Calculated properties

Al₂CdO₄ (R3m, No. 160) was studied in HSE06 hybrid DFT, where its computed energy gap equals 3.7 eV.
Al₅NiCoRu₃ (P4mm, No. 99) (at p = 8 GPa) was studied in HSEsol, where its computed energy gap equals 0.0 eV.
TeS2 (R-3m) was studied in r2SCANh, where its computed energy gap equals 0.9 eV.
V₂Lu (P6/mmm, No. 191) was studied in AM05, where its computed energy gap equals 0.0 eV.
Within rev-vdW-DF2, GeBi₂S₂Te₂ (Pmm2, No. 25) (at p = 0.5 GPa) (remark: doubtful: the gap is so narrow that the bands may be crossed or inverted) is found to have a computed energy gap of 0.0 eV.
Within OFR2, Hf2CrNi (P4/mmm) is found to have a computed energy gap of 0.0 eV.
Within r2SCAN+rVV10, PdTe6Br2 (P-1) is found to have a computed energy gap of 0.0 eV.
Within GAM, Sc2MnCuCd4 (Amm2) is found to have a computed energy gap of 0.0 eV.
Pt₃Fe₃Mn₂ (R3m, No. 160) (at p = 9 GPa) was studied in DFT (PBEsol) (remark: doubtful), where its computed energy gap equals 0.0 eV.
Ag₂SiS₂Se (Imm2, No. 44) was studied in r2SCAN meta-GGA, where its computed energy gap equals 0.8 eV.
Ag₂SiSeTe₂ (Cmc2₁, No. 36) was studied in DFT (PBEsol), where its computed energy gap equals 0.2 eV.
Heusler Co₂MnGe was studied in TM, where its computed energy gap equals 0.0 eV. In the lab, it shows a band gap of 0 eV (L21 Heusler, metallic, no gap).